LiCa4B3N6 (Im-3m): calculated and measured properties

### Lattice constant a
| source | value | notes |
|---|---|---|
| DFT-PBEsol | 7.045 Å | calculated |
| DFT (r2SCAN) | 7.085 Å | calculated |
| hybrid DFT (HSE06) | 7.1 Å | calculated |
| experiment | 7.105 Å | cubic |
| experiment | 7.115 Å | diffraction |

### Density
| source | value | notes |
|---|---|---|
| hybrid DFT (HSE06) | 2.633 g/cm³ | calculated |
| r²SCAN+rVV10 | 2.68 g/cm³ | calculated |
| DFT-PBE | 2.6 g/cm³ | calculated |
| DFT (r2SCAN) | 2.65 g/cm³ | calculated |
| experiment | 2.626 g/cm³ | cubic, X-ray density |
| experiment | 2.615 g/cm³ | cubic, X-ray density |

### Volume
| source | value | notes |
|---|---|---|
| DFT-PBE | 12.92 Å³/atom | calculated |
| SCAN | 12.63 Å³/atom | calculated |
| DFT-PBEsol | 12.45 Å³/atom | calculated |
| SevenNet-l3i5 (machine-learned potential) | 12.81 Å³/atom | calculated |
| DFT (r2SCAN) | 12.7 Å³/atom | calculated |
| PET-OMat-S+D3(BJ) (machine-learned potential) | 12.56 Å³/atom | calculated |
| SOGGA11-X | 12.9 Å³/atom | calculated |
| AFQMC on the volume (with the RPA's size correction) | 12.76 Å³/atom | calculated |
| DFT (LDA) | 12 Å³/atom | calculated |
| hybrid DFT (HSE06) | 12.74 Å³/atom | calculated |
| BEEF-vdW | 13.09 Å³/atom | calculated |
| PET-OMat-S (machine-learned potential) | 12.97 Å³/atom | calculated |
| SCAN+rVV10 | 12.63 Å³/atom | calculated |
| optB88-vdW | 12.81 Å³/atom | calculated |
| experiment | 12.86 Å³/atom | diffraction |